DFT results

MnC2O6 [P21/c], spins ferromagnetic
functional: r²SCAN+D3(BJ)
mean atomic volume: 13 Å³ per atom
experiment: MnC2O6 (C2/c): volume = 14.68 Å³/atom (diffraction)

Ag-Au-Sn compound Ag3Au3Sn2 [#160]
functional: PBEsol
mean atomic volume: 19 Å³ per atom

hafnium zirconium titanium oxide HfZrTi2O8 [#25]
functional: PET-OMat-S (machine-learned potential)
mean atomic volume: 11 Å³ per atom

scandium gallium aluminum phosphide Sc2GaAl2P5 [#44]
functional: LDA
mean atomic volume: 22 Å³ per atom

ordered Sn0.75Ge0.25Te [#221]
functional: PBE
mean atomic volume: 32 Å³ per atom

copper manganese arsenide (MnCuAs) [#25]
functional: MACE-MPA-0 (machine-learned potential)
mean atomic volume: 15 Å³ per atom

strontium titanium molybdenum oxide Sr3TiMoO7 [#107]
functional: PET-OMat-S (machine-learned potential)
mean atomic volume: 14 Å³ per atom

La-Hg compound LaHg2 [#191]
functional: PBEsol
mean atomic volume: 25 Å³ per atom
experiment: volume = 25.83 Å³/atom (diffraction)

Ni-Fe compound NiFe [#221]
functional: MEAM (force field)
mean atomic volume: 12 Å³ per atom
experiment: NiFe (P4/mmm): volume = 11.49 Å³/atom (diffraction)

Cu-In-Sn compound CuIn2Sn2 [#15], +1% biaxial strain in the (100) plane
functional: SevenNet-l3i5 (machine-learned potential)
mean atomic volume: 24 Å³ per atom

ordered Cd0.5Zn0.5S [#115]
functional: r2SCAN
mean atomic volume: 22 Å³ per atom

MgCdSn2O4 [P4mm]
functional: rev-vdW-DF2
mean atomic volume: 15 Å³ per atom

ordered WS0.75Se1.25 [#156], +1% biaxial strain in the (0001) plane
functional: PET-MAD-S 1.6+D3(BJ) (machine-learned potential)
mean atomic volume: 20 Å³ per atom

ordered Sn0.25Ge0.75Te [#8], -1% biaxial strain in the (001) plane
functional: PET-OMat-S (machine-learned potential)
mean atomic volume: 29 Å³ per atom

indium sodium oxide InNa3O2 [#47]
functional: PBEsol
mean atomic volume: 17 Å³ per atom

cubic caesium silver bismuth chloride
functional: optB88-vdW
mean atomic volume: 32 Å³ per atom
experiment: volume = 31.43 Å³/atom (293 K, diffraction)

polar orthorhombic zirconium(IV) oxide
functional: PBEsol
mean atomic volume: 11 Å³ per atom
experiment: volume = 11.28 Å³/atom (diffraction)

molybdenum ruthenium nitride MoRuN [#119], at 4 GPa
functional: PBE
mean atomic volume: 12 Å³ per atom

RbKAs2F12 [#2], +0.8% biaxial strain in the (001) plane
functional: MACE-MPA-0 (machine-learned potential)
mean atomic volume: 17 Å³ per atom

In3P2As [#8], -3% biaxial strain in the (001) plane
functional: PET-OMat-S+D3(BJ) (machine-learned potential)
mean atomic volume: 26 Å³ per atom

MnO [P42/mmc]
functional: PBE+U
remark: not the ground state; doubtful
mean atomic volume: 14 Å³ per atom
experiment: MnO (Fm-3m): volume = 10.99 Å³/atom (diffraction)

Li-Mg compound Li3Mg [#225]
functional: PBE+D3
mean atomic volume: 20 Å³ per atom

lead bismuth niobium oxide Pb2BiNbO6 [#38]
functional: MACE-MPA-0 (machine-learned potential)
mean atomic volume: 18 Å³ per atom

Co-Ru-Ni compound CoRu2Ni [#8]
functional: SevenNet-l3i5 (machine-learned potential)
mean atomic volume: 12 Å³ per atom

ScTe2Sb3Se [#160], -1% biaxial strain in the (10-10) plane
functional: PET-OMat-S (machine-learned potential)
mean atomic volume: 29 Å³ per atom

MoSTe [#164]
functional: vdW-DF
mean atomic volume: 24 Å³ per atom

BaSc2TiO6 [R32]
functional: PBE
mean atomic volume: 14 Å³ per atom

sodium metaphosphate (NaPO3) [#167]
functional: PBE
mean atomic volume: 15 Å³ per atom
experiment: NaPO3 (P21/c): volume = 13.00 Å³/atom (diffraction)

calcium titanium tin oxide Ca2TiSnO6 [#123]
functional: PBEsol
mean atomic volume: 12 Å³ per atom

Si4GeSn3 [R3m], +0.8% biaxial strain in the (0001) plane
functional: PBEsol
mean atomic volume: 26 Å³ per atom

Ba6GeN2Te [#187], -0.5% biaxial strain in the (0001) plane
functional: PBE
mean atomic volume: 34 Å³ per atom

MoOS [P4/nmm]
functional: optB88-vdW
mean atomic volume: 14 Å³ per atom